## BaAgCuSb$_{2}$ (space group P4/nmm), (100) surface, 7.1 Å film
optB88-vdW results
work function: 4.06 eV

## Sc$_{5}$Ti$_{3}$N$_{8}$ (space group R$\bar{3}$m), Sc-site Ta (Ta$_\text{Sc}$) (site 3 of 3), 1 in 10
r²SCAN results
substitution energy: 1.93 eV

## AuZn$_{5}$ (space group P$\bar{6}$2m), (10$\bar{1}$0) surface, 16.5 Å film
vdW-DF-C09 results
work function: 3.10 eV

## NaNpCO$_{5}$ (space group Pmn2$_{1}$)
MACE-MPA-0 (machine-learned potential) results
volume: 14.9 Å³/atom
observed: volume 14.16 Å³/atom (diffraction)

## TiTaMo$_{3}$ (space group Fmm2), (100) surface, 9.5 Å film
BEEF-vdW results
work function: 4.03 eV

## Mn$_{3}$ZnF$_{8}$ (space group C222), neutral F monovacancy (V$_\text{F}$) (site 2 of 3), 36-atom cell
PBEsol+U results
remark: not the ground state
computed widest gap near the Fermi level: 1.809 eV
computed gap between filled and empty levels: 0.166 eV

## Li2PbGeCl6 (space group R3), Sb substituting for Ge, 1 in 4
r²SCAN results
substitution energy: 1.68 eV

## LaPdIn4 (space group P21/m)
SG4 results
density of states within about 0.4 eV of the Fermi level: 0.382 states/eV per atom

## Na$_{2}$MgZrSe$_{4}$ (space group P2/m), neutral Zr monovacancy (V$_\text{Zr}$), 32-atom cell
r²SCAN results
mean outward shift of the defect site's first shell of neighbours: 0.043 Å
largest shift of a host atom: 0.135 Å

## Mg$_{3}$Hg$_{2}$ZnTe$_{6}$ (space group P3m1)
HSE results
computed widest gap near the Fermi level: 1.002 eV
computed gap between filled and empty levels: 1.002 eV

## Pt$_{2}$NiGa (space group P4/mmm), neutral Pt monovacancy (V$_\text{Pt}$), 32-atom cell, from the pure elements
r²SCAN results
formation energy: 1.56 eV

## Ba$_{2}$Sr$_{2}$Ge$_{2}$AsSe$_{7}$ (space group P1), close pair
HSE results
computed widest gap near the Fermi level: 1.967 eV
computed gap between filled and empty levels: 1.967 eV

## BeZn$_{2}$SeTe$_{2}$ (space group P3m1), (11$\bar{2}$0) surface, 10.2 Å film
DFT-LDA results
computed band gap: 1.64 eV

## Ni$_{2}$Zr$_{3}$Ge$_{4}$ (space group C2/m), (010) surface, 8.0 Å film
r2SCAN+rVV10 results
computed band gap: 0.00 eV

## Ti$_{7}$Fe$_{4}$Co$_{2}$ (space group C2/m)
SevenNet-0 (machine-learned potential) results
transverse speed of sound in a polycrystal: 2.185 km/s
elastic Debye temperature: 309.5 K

## ullmannite-type IrBiSe
HSEsol results
onset of strong absorption (10 per μm): 1.712 eV
reflectance at 589 nm: 53.70 %
refractive index at 589 nm: 6.024
extinction coefficient at 589 nm: 1.646
refractive index at 193 nm: 1.709
extinction coefficient at 193 nm: 2.352

## YbIn$_{3}$ (space group Pm$\bar{3}$m), (111) surface, 5.3 Å film
HSE results
remark: doubtful
work function: 3.62 eV

## Hf2TaC2N (space group P3m1), (11-20) surface, 8.0 Å film
HSE results
computed band gap: 0.00 eV

## Al2BP2As (space group I-4m2), Ge substituting for P, 1 in 18
r2SCAN+SOC results
substitution energy: 1.78 eV

## Ca$_{2}$Pt$_{2}$In (space group C2/c), (010) surface, 11.3 Å film
r²SCAN results
surface energy: 0.96 J/m2

## RuPt (space group R$\bar{3}$m)
BEEF-vdW results
density of states within about 0.4 eV of the Fermi level: 1.315 states/eV per atom

## TlCuS (space group P4/nmm), freestanding sheet, 1 layer
r2SCAN+SOC results
ionization potential: 3.45 eV

## ordered Ba$_{0.5}$Ca$_{0.5}$As (space group P$\bar{6}$m2), (11$\bar{2}$0) surface, 7.1 Å film
rev-vdW-DF2 results
remark: doubtful: it includes the strain energy of another functional's geometry
surface energy: 0.90 J/m2

## Ti$_{4}$Co$_{7}$Ge$_{6}$ (space group Im$\bar{3}$m), Ti-site Mn (Mn$_\text{Ti}$), 1 in 8
r²SCAN results
remark: doubtful: it includes the strain energy of another functional's geometry
substitution energy: 1.59 eV